MnCdTe2 (R3m), at 1 GPa | DFT-PBEsol (remark: not the ground state) | net moment: 1.2 μB per atom
Ge2VSbTe5 (P3m1) | DFT (LDA) | net moment: 0.2 μB per atom
Ru6Rh7Co (P3m1), -2% biaxial strain in the (0001) plane | DFT-PBE | net moment: 0.1 μB per atom
Co5PdNi (Cm), (001) biaxial strain, ε = -2% | DFT-PBE | net moment: 1.3 μB per atom
VSnS4, sheet | DFT-PBE | net moment: 0.1 μB per atom
Li2MgMn3O8 (R-3m), -2.4% (0001) biaxial strain, out-of-plane dimension fixed | DFT-PBE | net moment: 0.6 μB per atom [observed: Li2MgMn3O8 (P4332): net moment 0.643 μB/atom (roughly, at 1.8 K, by magnetisation measurements, on a polycrystal)]
Heusler MnFe2Al (Fm-3m) | DFT-PBEsol | net moment: 0.5 μB per atom [observed: saturation moment per atom 0.395 μB (magnetization)]
B2 VFe | DFT-PBE | net moment: 0.4 μB per atom [observed: saturation moment per atom 0.49 μB (CuZn type, 0 K, ordered state)]
VMnB (Fmmm) | DFT-PBE | net moment: 0.2 μB per atom
MnP-type FeAs (Pnma), at 20 GPa | DFT-r2SCAN | net moment: 0.0 μB per atom
CoPtF4 (Cmmm) | LAK (remark: doubtful: the run may have ended in a false, metastable or unconverged electronic or spin state) | net moment: 0.5 μB per atom
Cu2OBr2 (Pmmm) | rev-vdW-DF2 | net moment: 0.2 μB per atom
Li2CrSe2 (P-4m2) | DFT-r2SCAN | net moment: 0.8 μB per atom
Ta2VO6 (P42/mnm) | PBE+U | net moment: 0.0 μB per atom
H12CuGeN2O6 (P-1), same cell size and shape as H12CuSnN2O6 | rev-vdW-DF2 | net moment: 0.0 μB per atom
FeNi (Pm-3m) | DFT-PBEsol | net moment: 1.7 μB per atom [observed: Fe0.5Ni0.5 (alloy, Fm-3m): saturation moment per atom 1.65 μB (magnetisation)]
AgCoV3O8 (Cm) | PBE+U | net moment: 0.4 μB per atom
LaYNi10 (Pmmm) | DFT-PBE | net moment: 0.3 μB per atom
MnCoF4 (Cmm2), +1.6% uniaxial strain along [010] | DFT-PBE | net moment: 0.0 μB per atom
CdMn3Se4 (P3m1), +0.8% biaxial strain in the (0001) plane | DFT-PBE | net moment: 1.9 μB per atom
HfZrMo2O8 (P2/m) | DFT-r2SCAN | net moment: 0.3 μB per atom
FeCoNi2 (Pmmm), (001) biaxial strain, ε = -3% | revPBE | net moment: 1.4 μB per atom
Fe2CoNi5 (Pmmm), (100) biaxial strain, ε = -1.6% | WC | net moment: 1.3 μB per atom
antiferrodistortive EuTiO3, (001) biaxial strain, ε = +2.4% | DFT (LDA) | net moment: 1.4 μB per atom [observed: unstrained EuTiO3 (I4/mcm): saturation moment per atom 1.386 μB (powder, in a saturating field, 1.3 K, saturation magnetisation above 1.4 T)]
BaMnZn2 (P4/mmm), spins ferromagnetic | DFT-PBE | net moment: 0.9 μB per atom
Ca2NiWO6 (Fm-3m), same cell size and shape as Sr2NiWO6 | LDA+U | net moment: 0.2 μB per atom
CoAg2Cu5 (P3m1), -2.25% [1-100] uniaxial strain | WC | net moment: 0.2 μB per atom
Mn6GaBi (P-6m2) | r²SCAN+rVV10 | net moment: 2.3 μB per atom
V3Co4NiSi4 (Pm), (001) biaxial strain, ε = -2.4% | WC | net moment: 0.1 μB per atom
MnAl2TiO6 (R3), same cell size and shape as MnNi2TiO6 | DFT-PBEsol | net moment: 0.5 μB per atom
VMoNbO6 (Cm) | DFT-PBE | net moment: 0.4 μB per atom
TmAgGe (P-62m), (0001) biaxial strain, ε = -4.5% | DFT (LDA) | net moment: 0.5 μB per atom